CdSiN2 [I-42d], (110) surface, 6.7 Å film; DFT (PBEsol); calculated Eg (direct) 1.681 eV
scandium niobate(010) slab [C2/c], thickness t = 10.5 Å; hybrid DFT (HSE06) (remark: doubtful: the cells may differ in a second way, such as a distortion that only some of them made, so their differences needn't come from the stated change); valence band maximum below the vacuum level 7.59 eV
ordered ScSe0.2S0.8 [R-3m], bromine atom occupying a selenium lattice site (Br_{Se}), substituted fraction x = 1/4; BLYP; DOS near EF (about ±0.4 eV) 0.571 states/eV per atom
HfPdNiAl [P63mc], (11-20) surface, 10.4 Å film; GAM; work function Φ 4.22 eV
WPd3, (100) film, thickness ≈ 9 Å, indexed as {0001} in the underlying hexagonal cell, Ni substituted for the outermost Pd; hybrid DFT (HSE06); calculated band gap 0.00 eV
Ti2GaN MAX phase; optB88-vdW; DOS near EF (about ±0.4 eV) 0.444 states/eV per atom
MgSiO3 post-perovskite [Cmcm], Cr substituting for Si, 16.7% Cr; PBEsol+U; calculated electronic gap between occupied and empty levels 1.045 eV
Ba3CaTe4 [Cmmm], I substituting for Te (next to 5 Ba and 1 Ca), 1 in 16; hybrid DFT (HSE06) (remark: doubtful: it includes the strain energy of another functional's geometry); substitution energy E_sub 0.74 eV
ordered InTa0.5Nb0.5N2 [P-6m2]; rev-vdW-DF2 (remark: doubtful: it includes the strain energy of another functional's geometry); formation energy per atom -0.47 eV atom⁻¹
ordered Ga0.25Al0.75P0.25Sb0.75(11-20) slab [R3m], thickness t = 4.2 Å; hybrid DFT (HSE06); calculated band gap 2.20 eV
Zr3Nb3Au2 [R32]; OFR2; calculated band gap 0.00 eV
ZrPtGa2 [Pnma]; MACE-MPA-0 (machine-learned potential); formation energy per atom -0.76 eV atom⁻¹
PtZn3(100) slab [I4/mmm], thickness t = 7.6 Å; AM05; work function Φ 3.46 eV
TiNbAu [P4/nmm], (001) surface, 9.2 Å film; r2SCAN+SOC (remark: doubtful: it includes the strain energy of another functional's geometry); surface formation energy 1.59 J m-2
ordered MgBr0.5I1.5 [Pm], sheet, 1-layer-thick film; HSE06+D3; electron affinity (EA) 2.37 eV
arsenic [P-3m1]; r2SCAN+D3(BJ); volume 25.1 Å^3/atom [expt.: As (R-3m): volume = 21.52 Å³/atom (299 K, diffraction)]